PtNi3Al4 (#146), uniaxially strained by +1% along [0001]; AM05; computed band gap 0.00 eV
ordered MoSe0.75S1.25 (#8), (100) biaxial strain, ε = -1.2%; LDA; computed band gap 0.84 eV
Hf2Ti2VN5 (I4/mmm), +2% biaxial strain in the (001) plane; LAK; computed band gap 0.00 eV
half-Heusler MgCuBi (#216), (110) biaxial strain, ε = +2.25%; PBEsol; computed band gap 0.00 eV
InScN2 (P3m1), -2% uniaxial strain along [1-100]; PBEsol; computed band gap 1.37 eV
PbSi9 (#82); PBEsol; computed band gap 0.41 eV
Zr3Sc (#221), lattice fixed to that of CeZr3; PBE; computed band gap 0.00 eV
Ge3C5 (Cm), at 6 GPa; TASK; computed band gap 0.00 eV
Ti3MoSi4 (Pmmm); PBEsol; computed band gap 0.00 eV
Sn2Pt2S4Te3Se, sheet, +3% uniaxial strain along a shortest lattice vector; HSEsol (remark: doubtful: the step to a band edge, which was taken from another method's bands, may not hold here); computed band gap 0.00 eV
NbWSe2Te2 (#156), uniaxially strained by +1.2% along [1-100]; rev-vdW-DF2; computed band gap 0.00 eV
rock-salt rubidium hydride (#225), (001) biaxial strain, ε = +1.5%; r2SCAN; computed band gap 3.31 eV [measured: unstrained RbH (Fm-3m): optical gap = 4.91 eV (at an unstated temperature, by optical transmission)]
hexagonal potassium antimonide, at p = 4 GPa; GLLB-SC; computed band gap 2.75 eV [measured: K3Sb (α, P63/mmc) at ambient pressure: band gap = 1.1 eV]
zirconium triselenide (#11), uniaxially strained by -0.75% along [100]; r2SCAN+D3(BJ); computed band gap 0.57 eV [measured: unstrained ZrSe3 (ZrSe3 type, P21/m): optical gap = 1.25 eV]
cubic SrTiO3 (Pm-3m); WC; computed band gap 1.78 eV [measured: band gap = 3.3 eV (cubic perovskite, indirect, approximate)]
MnRuPtNi5 (#71); PBEsol; computed band gap 0.00 eV